| compound | symmetry | system | method | remark | result | observed |
|---|---|---|---|---|---|---|
| PbRuFe$_2$ | Fm$\bar{3}$m, #225 | (1 1 0) surface plane, 8.7 Å slab | DFT (PBE) | - | D(E) averaged from about 0.2 eV below to about 0.2 eV above E$_F$ 1.145 states/eV per atom; spin polarisation in the vicinity of the Fermi level -19.28 %; maximum local spin moment 2.570 μ_B | - |
| Ga$_2$CaP$_2$ | P6$_3$/mmc, #194 | point defect V$_\text{Ca}^{0}$, 30 atoms/cell | PBE+D3 | - | calculated gap between the highest occupied and lowest unoccupied levels 0.000 eV | - |
| MnCoFe$_2$ | P4/mmm, #123 | (1 1 0) surface plane, 3.9 Å slab | DFT (PBEsol) | - | workfunction 4.88 eV | - |
| CsB$_3$C$_5$ | Amm2, #38 | point defect C$_\text{B}^{0}$ (next to 2 B and 1 C), 36 atoms/cell | DFT-LDA | doubtful | D(E) averaged from about 0.4 eV below to about 0.4 eV above E$_F$ 0.145 states/eV per atom | - |
| Pt$_3$Mn | - | (111) slab, film thickness ~9 Å | DFT (PBEsol) | - | workfunction 5.34 eV | - |
| A15 ReMo$_3$ | - | - | RPBE | - | V/N 16.0 A^3/atom | - |
| ZnTe | I$\bar{4}$m2, #119 | point defect Te$_\text{i}^{0}$, biaxially strained by +1.2% in the (001) plane, cell of 32 atoms | DFT (PBE) | - | largest displacement magnitude among host-lattice atoms 1.390 angstrom | - |
| α-WSi$_2$ | - | point defect Cr$_\text{W}$, 1 in every 9 substituted | DFT (PBE) | doubtful: it includes the strain energy of another functional's geometry | substitution energy 0.19 eV | - |
| wurtzite AlAs | P6$_3$mc, #186 | point defect H$_\text{i}^{0}$, 36 atoms/cell | DFT (PBEsol) | doubtful | net spin magnetization integrated over the cell 0.227 μ_B; maximum local spin moment 0.012 μ_B | - |
| GaAs | - | - | vdW-DF-cx | - | polycrystalline longitudinal sound velocity 4.825 km s⁻¹; transverse sound velocity v$_t$ of the polycrystalline aggregate 2.798 km s⁻¹; Debye temperature derived from elastic moduli 322.6 K | longitudinal speed of sound = 5.24 km/s, transverse speed of sound = 3.35 km/s (single crystal, 300 K, piezoelectrically active shear mode), Debye temperature = 360 K (effective value at 300 K) |
| CoPd | P63/mmc | (10-10) surface, 9.2 Å film | DFT (PBEsol) | - | workfunction 5.00 eV | - |
| Ga$_2$Cs$_2$TeS$_3$ | P1, #1 | - | DFT (PBE) | - | V/N 35.9 A^3/atom | - |
| ZrSrB$_4$C$_4$ | P4/m, #83 | point defect Y$_\text{Sr}$, 1 in every 4 substituted | DFT (PBEsol) | - | substitution energy -1.21 eV | - |
| InAl$_5$N$_6$ | P31m, #157 | - | DFT (PBE) | - | calculated electronic band gap 2.93 eV | - |
| MoGeSi | Pnma, #62 | (1 0 0) surface plane, 9.3 Å slab | DFT (PBE) | - | workfunction 4.89 eV | - |
| Ga$_4$TeSe$_3$ | P2/m, #10 | freestanding sheet, 2 monolayers | PBE+D3(BJ) | - | cleavage energy 0.29 J/m^2 | - |
| CoVB$_2$ | I$\bar{4}$m2, #119 | - | DFT (PBEsol) | - | heat of formation -0.66 eV/atom | - |
| BaCu2PAs | I4mm | (100) surface, 8.2 Å film | WC | doubtful: it includes the strain energy of another functional's geometry | surface energy γ 0.71 J/m^2 | - |
| CrLiPBr | P3m1, #156 | (11$\bar{2}$0) surface plane, 5.3 Å slab | DFT (PBEsol) | - | maximum local spin moment 3.193 μ_B | - |
| VOCl | Pmmn, #59 | with +1.5% equibiaxial strain applied parallel to (001) | vdW-DF-C09 | - | maximum local spin moment 1.919 μ_B | unstrained VOCl (orthorhombic, Pmmn): ordered moment = 1.48 μB (for V, 4 K) |
| SnGeSb$_4$S$_8$ | Cm, #8 | - | DFT-LDA | - | V/N 22.3 A^3/atom | - |
| GeBi$_4$Te$_7$ | P$\bar{3}$m1, #164 | point defect V$_\text{Te}^{0}$ (site 4 of 4), 36-atom supercell, referenced to the pure elements | DFT-LDA | doubtful | ΔE$_f$ 1.70 eV | - |
| ZrSn2S4Se2 | P3m1 | - | r2SCAN+rVV10 | - | calculated largest eigenvalue gap in the neighborhood of the Fermi level 0.791 eV; calculated gap between the highest occupied and lowest unoccupied levels 0.791 eV | - |
| InAl2P2As | P3m1 | - | DFT (PBEsol) | - | lattice parameter a 4.012 angstrom; unit-cell edge length c 9.833 angstrom | - |
| NbHfCN | R3m, #160 | (11$\bar{2}$0) surface plane, 6.4 Å slab | DFT (PBE) | - | D(E) averaged from about 0.2 eV below to about 0.2 eV above E$_F$ 0.470 states/eV per atom | - |
| epsilon-CoSi | - | - | DFT-LDA | doubtful: it includes the strain energy of another functional's geometry | heat of formation -0.64 eV/atom | formation enthalpy = -24 kcal/mol (FeSi type) |
| B1 YSb | - | (0 0 1) surface plane, 18.3 Å slab | DFT (PBEsol) | - | D(E) averaged from about 0.2 eV below to about 0.2 eV above E$_F$ 0.128 states/eV per atom | - |
| beta-InSe | P6$_3$/mmc, #194 | - | LDA (VWN) | doubtful: the gap is so narrow that the bands may be crossed or inverted | calculated minimum direct band gap 0.114 eV | band gap = 1.34 eV (12 K, photoluminescence) |
| CrLiS$_2$ | C2/m, #12 | point defect V$_\text{Cr}^{0}$, 32 atoms/cell | r2SCANh | doubtful: the moment doesn't fit the electron count, so bands are partly filled on this k-mesh | calculated largest eigenvalue gap in the neighborhood of the Fermi level 1.299 eV; calculated gap between the highest occupied and lowest unoccupied levels 0.000 eV; net spin magnetization integrated over the cell 2.5 μ_B; maximum local spin moment 2.949 μ_B | - |
| ZnPbS$_2$ | R3m, #160 | point defect Br$_\text{S}$ (3-fold site), 1 in every 14 substituted | r2SCAN+rVV10 | - | substitution energy 0.27 eV | - |
| BaSb$_2$ | C2/m, #12 | (0 1 0) surface plane, 7.7 Å slab | DFT (PBE) | - | average nearest-neighbor distance 3.132 angstrom; film thickness measured between the outermost atomic centers 5.024 angstrom; minimum nearest-neighbour distance 2.862 angstrom | - |
| LaBeSbO | P4/nmm | neutral Be-on-Sb antisite, 32-atom cell, from the pure elements | SevenNet-0 (machine-learned potential) | - | ΔE$_f$ 2.82 eV | - |